Simulation summary

| formula | symmetry | case | expt. | method | remark | result |
|---|---|---|---|---|---|---|
| Al3PAsSb | P3m1 | 8 GPa | - | GW (G₀W₀@PBE) | - | computed band gap 0.78 eV |
| diantimony tritelluride (Sb2Te3) | - | free-standing 2D crystal | - | PBE | - | computed band gap 0.72 eV |
| SbPO5 | C2/c | +2.4% [010]/[100] shear strain | - | LDA | - | energy relative to the unstrained cell 1.033 meV/atom; shear stress 1.108 GPa |
| rock-salt NaCl | Fm-3m | 2 GPa | NaCl (Fm-3m) at ambient pressure: volume = 22.19 Å³/atom (diffraction) | r2SCAN | - | volume 20.5 Å³ per atom |
| Hg3S2Te | I4/mmm | - | - | r2SCAN+rVV10 | - | formation energy -0.09 eV per atom |
| TiHfY2O7 | Cm | -2% equibiaxial strain in (010) | - | PBE | - | computed smallest direct gap 4.313 eV |
| barium aluminum tantalate (Ba2AlTaO6) | Fm-3m | - | - | LAK | - | electron effective mass 1.00 electron masses |
| ordered AlP0.5As0.5 | P3m1 | +3% equibiaxial strain in (0001) | - | PBE | - | volume 23.2 Å³ per atom |
| RuZrN2 | R-3m | - | - | optB88-vdW | - | computed band gap 0.45 eV |
| SnZrSr2O6 | P4/mmm | - | - | PBEsol | - | computed band gap 2.65 eV |
| Zr3NbN4 | Cmmm | +6.75% [001]/[100] shear strain | - | PET-OMAD-S (machine-learned potential) | - | energy relative to the unstrained cell 36.52 meV/atom; shear stress 15.38 GPa |
| aurostibite (gold diantimonide) | - | - | formation enthalpy = -19.46 kJ/mol (298 K) | PET-OMAD-S (machine-learned potential) | - | formation energy -0.09 eV per atom |
| Zn2Hg2S3Se | Pm | keeping the Cd2Zn2S3Se lattice | - | RPBE | - | computed smallest direct gap 0.409 eV |
| cadmium monosulfide (CdS) | P63mc | 1 GPa | CdS (F-43m): highest zone-centre phonon = 246 cm⁻¹ (film, 4.1 nm, 100 K, in situ resonant Raman) | PBE | without LO-TO splitting | highest zone-center phonon 288 cm⁻¹ |
| indium monobromide (InBr) | - | free-standing 2D crystal | - | LDA | - | ionization energy 5.03 eV |
| rhombohedral barium metatitanate | R3m | - | - | LDA | - | energy relative to the P4mm structure -0.35 meV/atom |
| lanthanum orthotantalate (LaTaO4) | C2/c | - | - | PBE | - | bulk modulus 118 GPa |
| Mg2AsCl | R3m | -3% equibiaxial strain in (0001) | - | HSE06 | - | computed smallest direct gap 0.532 eV |
| Sr2MgWO6 | I4/m | - | - | LDA | doubtful | hole mass (harmonic mean over directions) 1.912 m_e |
| Ge3Si | P-4m2 | +1.5% uniaxial strain along [100], other dimensions held | - | Tersoff (force field) | - | energy relative to the unstrained cell 2.485 meV/atom; uniaxial stress, positive in tension 2.400 GPa |
| TiSnBa2O6 | Fm-3m | -2% uniaxial strain parallel to [001] | - | PBEsol | - | volume 13.2 Å³ per atom |
| TiTaAl2 | Pmmm | at 3 GPa | - | AM05 | - | computed band gap 0.00 eV |
| ordered Hf0.25Ti0.75O2 | Immm | +2.25% equibiaxial strain in (001) | - | HSE06 | - | computed band gap 3.39 eV |
| ZnCd3Se2Te2 | P3m1 | -3% uniaxial strain parallel to [0001] | - | HSE06@PBE | - | computed smallest direct gap 0.821 eV |
| tin(IV) oxide (SnO2) | - | free-standing 2D crystal | - | PBE | without LO-TO splitting | highest zone-center phonon 523 cm⁻¹ |
| wurtzite ZnTe | P63mc | at 2 GPa | ZnTe (F-43m) at ambient pressure: highest zone-centre phonon = 176.8 cm⁻¹ (inelastic neutron scattering at room temperature) | PBEsol | without LO-TO splitting | highest zone-center phonon 198 cm⁻¹ |
| ordered InP0.6As0.4 | R3m | - | - | PET-OMat-S (machine-learned potential) | - | shear modulus (Hill average) 29.03 GPa; Young's modulus (Hill average) 73.70 GPa; elastic constant C11 97.89 GPa; elastic constant C12 33.88 GPa; elastic constant C13 27.58 GPa; elastic constant C33 105.3 GPa |
| ordered CdSe0.75Te0.25 | P3m1 | -2.4% equibiaxial strain in (0001) | - | HSE06 | - | computed band gap 0.77 eV |
| Ti2BaSrO6 | P4/mmm | +2% (001) biaxial strain, out-of-plane dimension fixed | - | r2SCAN+D3(BJ) | - | electron effective mass 0.65 electron masses |
| L12 Pd3V | - | - | - | PBE | not the ground state | elastic constant C12 142.9 GPa; elastic constant C44 109.4 GPa; largest spin moment on one atom 1.402 μB; Drude plasma energy (mean over directions) 4.162 eV; resistivity times mean free path, ρλ (mean over directions) 8.863 10⁻¹⁶ Ω m²; Poisson's ratio (Hill average) 0.299 |
| Pb2NbSnO6 | P4/mmm | at 15 GPa | - | PBEsol | - | computed band gap 0.00 eV |
| Ni5Pt2Fe | P4/mmm | -1.5% equibiaxial strain in (001) | - | PBEsol | - | magnetic moment 0.82 μB per atom |